Calculated properties

We ran GGA-PBE on a (1 1 0) slab of trimolybdenum phosphide (I-42m) and found that its workfunction is 4.1 eV.

When yttrium oxycarbonate (Cm) is calculated with r²SCAN, the enthalpy of formation is -3.0 eV atom⁻¹.

When CdGa2O4 (Fd-3m) is measured, the band gap is 3.5 eV (powder, diffuse reflectance). We ran evGW0 from r2SCAN on spinel cadmium gallate and found that its smallest direct gap from eigenvalue self-consistent GW0 is 4.20 eV.

When Rh₂Cu (P-3m1) is calculated with GGA-PBEsol, the enthalpy of formation is 0.0 eV atom⁻¹.

We ran r²SCAN on Chevrel-phase SnMo₆S₈ and found that its magnetic moment is 0.0 μ_B/atom.

We ran HSE on Sr₂Br₃Cl (Pn-3m) and found that its calculated minimum vertical gap between the valence and conduction bands is 5.62 eV.

When ScInF6 (R-3) is calculated with r²SCAN, the enthalpy of formation is -3.5 eV atom⁻¹.

We ran VASP (PBEsol with hybrid band edges) on a 4H-SiC sample with 10^19.2 aluminum impurity atoms per cubic centimeter, grown at an anion share of 0.8 and a temperature of 1525 °C and found that its common logarithm of the number of holes per cubic centimeter is 16.76, its acceptor level EA is 0.354 eV, its log₁₀(compensating charge density/cm⁻³) is 16.32 and its dopant supersaturation is -0.0377 eV.

When ScGeSbO₆ (P321) is calculated with r²SCAN, the magnetic moment is 0.0 μ_B/atom.

When CaGaGeH (P3m1) is calculated with r2SCAN+rVV10, the enthalpy of formation is -0.5 eV atom⁻¹.

When Ta2SiB2 (Pmmn) is calculated with r2SCAN+rVV10, the volume is 11 A^3/atom.

When TlSc₂PS₂ (P-3m1) is calculated with rev-vdW-DF2, the magnetic moment is 0.0 μ_B/atom.

We ran DFT-LDA on Sm₂Bi₄O₉ (Ibam) (remark: 4f moments left out) and found that its magnetic moment is 0.0 μ_B/atom.

We ran RPBE on the (11-21) surface of HfOsP (P-62m) and found that its Ead of N using RPBE is -0.84 eV.

We ran VASP (PBEsol) on Al-doped Si (1×10¹⁶ cm⁻³) under a strain of +0.35% (remark: the next with an even envelope) and found that its ΔE to the next level is 23.6 meV.

We ran r²SCAN on Lu2Be2SiO7 (P-421m) and found that its magnetic moment is 0.0 μ_B/atom.